DFT results

[DFT-PBE] GaB₂P₃ in No. 36, silicon-for-boron substitution (Si_B) (site 2 of 2), x_Si = 25%: a = 3.469 angstrom, cell length b = 19.05 angstrom, cell length c = 5.641 angstrom, ⟨d_NN⟩ (dopant site, 4-fold coordination) = 2.243 angstrom, atomic volume change ΔΩ/Ω_0 = 7.808 %
[DFT-PBE] Hf₅C₂N₃ in No. 12, oxygen-for-nitrogen substitution (O_N) (site 2 of 2), on 1 of 9 sublattice sites: a = 5.637 angstrom, cell length b = 3.253 angstrom, cell length c = 13.38 angstrom, ⟨d_NN⟩ (dopant site, 6-fold coordination) = 2.386 angstrom, atomic volume change ΔΩ/Ω_0 = 0.254 %
[DFT-PBEsol] ordered Sc₀.₆In₀.₄N in No. 12, hafnium-for-scandium substitution (Hf_Sc) (site 1 of 2), on 1 of 9 sublattice sites: a = 10.62 angstrom, cell length b = 3.228 angstrom, cell length c = 7.898 angstrom, ⟨d_NN⟩ (dopant site, 6-fold coordination) = 2.215 angstrom, atomic volume change ΔΩ/Ω_0 = 0.224 %
[PBE+D3(BJ)] WSnS₂Se₂ in No. 156: a = 3.420 angstrom, cell length c = 12.35 angstrom
[DFT-PBEsol] Zn₂Hg₆SeSTe₆ in No. 160: a = 8.885 angstrom, cell length c = 21.70 angstrom, ρ_calc = 7.425 g/cc, mean distance to the closest neighbouring atom = 2.595 angstrom, mean Zn NN distance = 2.393 angstrom
[DFT-PBE] Cs₂LiCl₃ in No. 11, tellurium-for-chlorine substitution (Te_Cl) (7-fold site), on 1 of 12 sublattice sites: a = 4.269 angstrom, cell length b = 8.173 angstrom, cell length c = 12.04 angstrom, average nearest-neighbor distance at the doped site = 2.738 angstrom, atomic volume change ΔΩ/Ω_0 = 4.534 %
[PBE+D3(BJ)] TiSn₃Se₈ in No. 164: a = 3.761 angstrom, cell length c = 23.83 angstrom
[DFT-PBEsol] α-germanium(IV) nitride: a = 8.266 angstrom, cell length c = 5.978 angstrom; vs observed: a = 8.202, c = 5.941 Å (powder)
[DFT-PBE] CoAs in Pnma: a = 5.277 angstrom, cell length b = 3.503 angstrom, cell length c = 5.868 angstrom, ρ_calc = 8.197 g/cc, mean distance to the closest neighbouring atom = 2.316 angstrom, smallest interatomic separation = 2.316 angstrom; vs observed: a = 5.286, b = 3.488, c = 5.867 Å (diffraction, on the paper's own axes), density 8.22 g/cm³ (orthorhombic, 298 K)
[DFT-PBE] GeSi₁₁ in No. 115: a = 3.883 angstrom, cell length c = 16.45 angstrom
[DFT-PBEsol] CoNiSi₂ in No. 31, -1.5% biaxial strain in the (100) plane, indexed on the ordered cell: a = 3.224 angstrom, cell length b = 5.088 angstrom, cell length c = 5.634 angstrom
[DFT-r2SCAN] Mo18B11P in Amm2: a = 9.495 angstrom, cell length b = 8.519 angstrom, cell length c = 8.584 angstrom
[DFT-PBEsol] CuPt-ordered In₀.₅Al₀.₅P in No. 160, germanium-for-phosphorus substitution (Ge_P) (next to 1 Al and 3 In), biaxially strained by -2.4% in the (0001) plane ({111} in cubic notation), 25% replaced by germanium: a = 3.913 angstrom, cell length c = 20.70 angstrom, ⟨d_NN⟩ (dopant site, 4-fold coordination) = 2.598 angstrom, atomic volume change ΔΩ/Ω_0 = 3.759 %
[DFT-PBE] TaNb₂CN₂ in No. 71: a = 3.138 angstrom, cell length b = 4.438 angstrom, cell length c = 9.450 angstrom, ρ_calc = 10.27 g/cc, mean distance to the closest neighbouring atom = 2.194 angstrom, smallest interatomic separation = 2.176 angstrom
[DFT-PBEsol] HfTiNbN₃ in No. 5: a = 5.341 angstrom, cell length b = 9.332 angstrom, cell length c = 3.086 angstrom
[DFT-PBE] ordered Ta₁.₅Nb₀.₅O₅ in No. 6, nitrogen-for-oxygen substitution (N_O) (site 8 of 10), x_N = 10%: a = 3.912 angstrom, cell length b = 3.859 angstrom, cell length c = 13.26 angstrom, ⟨d_NN⟩ (dopant site, 2-fold coordination) = 1.945 angstrom, atomic volume change ΔΩ/Ω_0 = 0.735 %
[DFT-PBE] C15b Be₅Au: a = 6.113 angstrom; vs observed: a = 6.097 Å (diffraction)
[DFT-PBEsol] TiMoC in P3m1: a = 2.987 angstrom, cell length c = 4.775 angstrom, ρ_calc = 7.011 g/cc, mean distance to the closest neighbouring atom = 2.102 angstrom, smallest interatomic separation = 2.098 angstrom
[DFT-PBE] CaCdF₄ in No. 166, indium-for-calcium substitution (In_Ca), on 1 of 4 sublattice sites: a = 3.901 angstrom, cell length c = 19.17 angstrom, ⟨d_NN⟩ (dopant site, 8-fold coordination) = 2.352 angstrom, atomic volume change ΔΩ/Ω_0 = 0.946 %
[DFT-PBEsol] strontium disilicide in No. 164, antimony-for-silicon substitution (Sb_Si), on 1 of 18 sublattice sites: a = 4.001 angstrom, cell length c = 5.041 angstrom, ⟨d_NN⟩ (dopant site, 3-fold coordination) = 2.653 angstrom, atomic volume change ΔΩ/Ω_0 = 2.389 %
[DFT-PBEsol] TiNbSi₄ in No. 38: a = 3.580 angstrom, cell length b = 3.528 angstrom, cell length c = 13.59 angstrom, ρ_calc = 4.895 g/cc, mean distance to the closest neighbouring atom = 2.505 angstrom, smallest interatomic separation = 2.412 angstrom
[DFT-PBE] Zr₅C₂N₃ in No. 166: a = 3.285 angstrom, cell length c = 40.16 angstrom
[DFT-PBE] ordered Zr₀.₅Ti₀.₅Si in No. 31: a = 3.728 angstrom, cell length b = 6.772 angstrom, cell length c = 5.183 angstrom, ρ_calc = 4.956 g/cc, mean distance to the closest neighbouring atom = 2.545 angstrom, smallest interatomic separation = 2.444 angstrom
[DFT-PBE] BaTaS₃, (101̄0) thin film, approximately 12 Å thick: a = 5.733 angstrom, cell length b = 6.935 angstrom, mean distance to the closest neighbouring atom = 2.634 angstrom, vertical distance between the top and bottom atoms = 10.13 angstrom
[DFT-PBEsol] FeMoSi₂ in No. 4: a = 4.661 angstrom, cell length b = 4.633 angstrom, cell length c = 4.685 angstrom, ρ_calc = 6.829 g/cc, mean distance to the closest neighbouring atom = 2.337 angstrom, angle β between the conventional lattice vectors a and c = 91.14 degrees
[DFT-PBEsol] ordered Ge₁.₅Si₁.₅N₄ in No. 166: a = 5.633 angstrom, cell length c = 13.88 angstrom
[DFT-PBE] Na₂CuInP₂ in No. 115: a = 4.134 angstrom, cell length c = 7.115 angstrom, ρ_calc = 3.910 g/cc, mean distance to the closest neighbouring atom = 2.732 angstrom, smallest interatomic separation = 2.609 angstrom
[DFT-PBE] ordered Cd₀.₅Zn₀.₅Te in No. 156: a = 4.496 angstrom, cell length c = 7.434 angstrom, ρ_calc = 5.524 g/cc, mean distance to the closest neighbouring atom = 2.722 angstrom, smallest interatomic separation = 2.676 angstrom
[DFT-PBE] Sn₂GeSi₃N₈ in No. 6: a = 8.074 angstrom, cell length b = 3.117 angstrom, cell length c = 8.078 angstrom
[DFT-PBEsol] wurtzite CdSe in P63mc: a = 4.295 angstrom, cell length c = 7.013 angstrom, ρ_calc = 5.672 g/cc, mean distance to the closest neighbouring atom = 2.629 angstrom, smallest interatomic separation = 2.629 angstrom; vs observed: a = 4.299, c = 7.01 Å (diffraction), density 5.68 g/cm³ (hexagonal, class 6mm)
[DFT-PBEsol] ordered CdSe₀.₅Te₀.₅ in No. 160, bismuth-for-selenium substitution (Bi_Se), on 1 of 7 sublattice sites: a = 4.494 angstrom, cell length c = 21.75 angstrom, ⟨d_NN⟩ (dopant site, 4-fold coordination) = 2.847 angstrom, atomic volume change ΔΩ/Ω_0 = 1.753 %
[DFT-PBEsol] TiSiC₂ in No. 160, scandium-for-titanium substitution (Sc_Ti), at a (0001) biaxial strain of -1% (ordered structure's axes), site fraction 1/16: a = 3.138 angstrom, cell length c = 16.14 angstrom, ⟨d_NN⟩ (dopant site, 4-fold coordination) = 2.136 angstrom, atomic volume change ΔΩ/Ω_0 = 0.420 %